Calculated properties

We ran G0W0 from r2SCAN on AuTeI (P21/c) (on the r2SCAN+rVV10 structure) and found that its computed band gap Eg is 1.53 eV. As measured, it has an optical gap of 0.9 eV (approximate value, spectral reflectance).
We ran rev-vdW-DF2 on cubic copper aluminate (CuAl2O4) (Fd-3m) and found that its computed band gap Eg is 0.00 eV.
We ran r2SCAN+rVV10 on KAg11V4O16 (Pbca) and found that its computed band gap Eg is 1.04 eV.
When cesium silver indium chloride double perovskite (Fm-3m) is calculated with r2SCAN0, the computed band gap Eg is 3.67 eV.
When stibnite antimony(III) sulfide (at the r2SCAN+rVV10 geometry) is calculated with DD-RSH-CAM with spin-orbit coupling, the computed band gap Eg is 1.74 eV. In experiments on Sb2S3 (Pnma), the band gap is 1.7 eV (orthorhombic stibnite, single crystal, optical absorption).
When SbSeI (Pnma) is calculated with PBE0, the computed band gap Eg is 2.70 eV. When it is measured, the optical gap is 1.63 eV (optical absorption).
When TlAgSe2 (P-31m) (on the r2SCAN+rVV10 structure) is calculated with HISS, the computed band gap Eg is 0.00 eV. Experimentally, TlAgSe2 (phase not stated) has a band gap of 0.72 eV.
When Ca5(PO4)3F (P63/m) is calculated with optB88-vdW, the computed band gap Eg is 5.69 eV.
When tetragonal Cs5P5Se12 (P-4) (at the r2SCAN+rVV10 geometry) is calculated with PBE0, the computed band gap Eg is 2.86 eV. In experiments on Cs5P5Se12 (P-4), the optical gap is 2.17 eV (approximate, absorption edge).
We ran HSE06 on monoclinic BGSe (BaGa4Se7) (Pc) and found that its computed band gap Eg is 2.56 eV. In the lab, BaGa4Se7 (Pc) shows a band gap of 2.64 eV.
When triclinic niobium pentaiodide (NbI5) (P-1) (at the r2SCAN+rVV10 geometry) is calculated with PBE0, the computed band gap Eg is 1.95 eV. Measurements on NbI5 (phase not stated) find a band gap of 1.0 eV.
When monoclinic AsSeI (P21/c) (at the r2SCAN+rVV10 geometry) is calculated with evGW0, the computed band gap Eg is 2.35 eV.
We ran HSE06 on black orthorhombic caesium lead iodide (at the r2SCAN+rVV10 geometry) and found that its computed band gap Eg is 2.31 eV.
When greenockite (cadmium(II) sulfide) is calculated with BEEF-vdW, the computed band gap Eg is 1.17 eV. In experiments on CdS (P63mc), the band gap is 2.5 eV (wurtzite).
We ran revTPSS on monoclinic aluminum trichloride (AlCl3) (C2/m) (remark: it relaxed far from the starting structure) and found that its computed band gap Eg is 5.87 eV.
When tetragonal La4InSbS9 (P41212) is calculated with B3LYP (remark: it relaxed far from the starting structure), the computed band gap Eg is 3.58 eV. Experimentally, La4InSbS9 (P41212) has an optical gap of 2.07 eV.